Cd3Hg3Se2Te4 [Cm], +1.2% axial strain in the [010] direction | r²SCAN | average volume per atom 33.3 Å³/atom
Au2CdGeS3Se [Cm] | r²SCAN+SOC (remark: doubtful: it includes the strain energy of another functional's geometry) | E_form -0.28 eV/atom
Sr2PtZnN [P4/mmm] | PET-OMat-S (machine-learned potential) | average volume per atom 23.1 Å³/atom
platinum nickel selenide PtNi3Se6 [R3] | PBEsol | calculated energy band gap 0.00 eV
cadmium tungsten nitride Cd3WN4 [I-42m] | HSE06 | calculated energy band gap 2.05 eV
LaYGa2Ge2 [P-3m1] | WC | density of states within about 0.2 eV of the Fermi energy 0.312 states/eV per atom
In3SbSe2 [I4/mmm] | LDA | average volume per atom 24.9 Å³/atom
CaBeSi [F-43m] | PET-MAD-S 1.6+D3(BJ) (machine-learned potential) (remark: without LO-TO splitting) | highest optical phonon frequency at Γ 349 1/cm
CsCl-type PdIn, +0.75% axial strain in the [111] direction | MACE-MPA-0 (machine-learned potential) | energy difference ΔE with respect to the unstrained lattice 0.340 meV per atom | uniaxial tensile stress (negative in compression) 0.789 GPa
BSi2P [I-42d], 4 GPa | PBEsol | average volume per atom 14.7 Å³/atom
ZnTe [P6422], -2.4% biaxial strain in the (11-20) plane | PBEsol (remark: without LO-TO splitting) | highest optical phonon frequency at Γ 217 1/cm; vs experimental value: unstrained ZnTe (zinc blende, F-43m): highest zone-centre phonon 177 cm⁻¹ (single crystal, 300 K, off-resonance Raman)
AgRhCo4Al6 intermetallic [I4/mmm] | PBEsol | incompressibility 181 GPa
lanthanum osmium aluminum boride LaOs2Al2B [P4/mmm] | TM | E_form -0.49 eV/atom
lanthanum platinum silicide LaPtSi2 [R-3m] | PET-OMAD-S (machine-learned potential) | lowest optical phonon frequency at Γ (imaginary shown as negative) 100.2 1/cm
copper sulfide CuS [P42/mmc] | MS1 | average volume per atom 18.0 Å³/atom; vs experimental value: CuS (P63/mmc): volume 16.96 Å³/atom (295 K, diffraction)
calcium cadmium oxide Ca2CdO3 [P-3m1], constrained to the Sr2CdO3 lattice | LDA | calculated Eg^dir 1.848 eV
HfPd6Zn intermetallic [P4/mmm], (001) plane strained biaxially by +1.5% | SevenNet-0 (machine-learned potential) (remark: without LO-TO splitting) | highest optical phonon frequency at Γ 170 1/cm
iron gold antimonide FeAu2Sb [I4/mmm] | PBEsol (remark: not the ground state) | calculated energy band gap 0.00 eV
MgScGa2 intermetallic [P4/mmm] | r²SCAN+D3(BJ)-ATM | E_form -0.52 eV/atom
V6AlGe [Amm2] | PET-OMat-S (machine-learned potential) (remark: without LO-TO splitting) | highest optical phonon frequency at Γ 391 1/cm
strontium lead telluride SrPb5Te6 [C2/m] | HSE06 | average volume per atom 35.2 Å³/atom
PbSi4C5 [I-4] | v2-sregTM | harmonic mean of the directional hole effective masses 1.106 m0
ordered InP0.6As0.4 [I-4m2] | PBEsol | calculated energy band gap 0.16 eV; vs experimental value: InP0.6As0.4 (alloy, F-43m): band gap 0.93 eV (film, 4 K, photoluminescence)
AlCu intermetallic [P6/mmm], +1.2% axial strain in the [1-100] direction | EAM (force field) (remark: without LO-TO splitting) | highest optical phonon frequency at Γ 378 1/cm